Calculated properties

With CHGNet 0.3.0 (machine-learned potential), we obtain for SnGe7 (space group Cm) (-2% biaxial strain in the (001) plane) a strain energy E<sub>s</sub> of 1.315 meV/atom and an average in-plane stress (tensile positive) of -0.353 GPa.

Calculations on Nb<sub>2</sub>CrN<sub>3</sub> (space group P-6m2) with WC yield a mean density of states in a window of roughly ±0.4 eV centred on E<sub>F</sub> of 0.457 states/eV per atom.

With PBEsol, we obtain for Ga<sub>2</sub>Al<sub>5</sub>As<sub>7</sub> (space group C2) (+3% biaxial strain parallel to (100), zero out-of-plane strain) a hole conductivity effective mass (directional harmonic mean) of 0.148 m_e and an average in-plane stress (tensile positive) of 4.367 GPa.

Calculations on CsMnAs (space group P4/nmm) with HSE06 yield a largest local magnetic moment (spin contribution) of 4.098 Bohr magnetons.

Calculations on ordered W<sub>0.5</sub>Mo<sub>0.5</sub>O<sub>3</sub> (space group Cmm2) (under uniaxial strain of -3% in the [001] direction) with r2SCAN (remark: doubtful) yield an average electron effective mass of 0.51 m_e.

With PBE, we obtain for rhombohedral BaTiO<sub>3</sub> ((0001) biaxial strain, ε = +1%) an ε<sub>⊥</sub> (normal to the (0001) plane) of -0.230 %.

With PBEsol, we obtain for RePdAgIn (space group F-43m) (at 4 GPa) (remark: doubtful) a largest local magnetic moment (spin contribution) of 1.492 Bohr magnetons.

With MACE-MPA-0 (machine-learned potential), we obtain for Pb4HgS5 (space group I-4m2) (remark: without LO-TO splitting) a top zone-centre optical mode of 214 cm^-1.

With PET-MAD-S 1.6 (machine-learned potential), we obtain for Nb<sub>2</sub>CN (space group Cmmm) (under +1.5% shear between [010] and [001]) a strain energy E<sub>s</sub> of -0.078 meV/atom and a shear stress of 0.513 GPa.

With PBEsol, we obtain for Mn<sub>2</sub>CoPd (space group P4/mmm) (under uniaxial strain of -1% in the [001] direction) a mean density of states in a window of roughly ±0.2 eV centred on E<sub>F</sub> of 0.569 states/eV per atom, an average electron speed at the Fermi level of 3.258 10⁵ m/s, a near-E<sub>F</sub> spin polarization of 55.09 %, a largest local magnetic moment (spin contribution) of 3.433 Bohr magnetons, a strain energy E<sub>s</sub> of 0.505 meV/atom and an applied uniaxial stress (σ > 0 for tension) of -1.287 GPa.

Calculations on a sheet of WSSe (-2% biaxial strain in its plane) with Stillinger-Weber (force field) (remark: without LO-TO splitting) yield a top zone-centre optical mode of 482 cm^-1.

Calculations on fcc Nb with PBE yield a mean atomic volume of 18.7 Å³ per atom. Experiment gives Nb (Im-3m) a volume of 18.56 Å³/atom (diffraction).

Calculations on ordered Sn<sub>0.25</sub>Si<sub>0.75</sub> (space group P-4m2) with GW (G₀W₀@PBE) yield a calculated bandgap of 0.64 eV.

Calculations on ordered W<sub>0.5</sub>Mo<sub>0.5</sub>Al<sub>5</sub> (space group P312) with PET-OMat-S (machine-learned potential) yield an elastic stiffness c44 of 110.7 GPa, a Hill-averaged Poisson ratio of 0.214, a longitudinal sound velocity v<sub>l</sub> (polycrystalline) of 7.488 km s⁻¹, a speed of sound (shear waves, polycrystal) of 4.516 km s⁻¹ and an elastic-constant Debye temperature T<sub>D</sub> of 597.7 K.

Calculations on AsSbSe<sub>3</sub> (space group R3m) with PBE+D3(BJ) (remark: doubtful: the gap is so narrow that the bands may be inverted) yield a hole conductivity effective mass (directional harmonic mean) of 0.158 m_e.

With PBE+D3(BJ), we obtain for TiS<sub>2</sub> (space group P-3m1) a cell parameter a of 3.359 Å, a lattice parameter c of 5.502 Å, a crystallographic density D<sub>x</sub> of 3.458 g/cm³ and an average nearest-neighbor distance of 2.410 Å. Experiment gives it a = 3.407, c = 5.696 Å and a density of 3.28 g/cm³.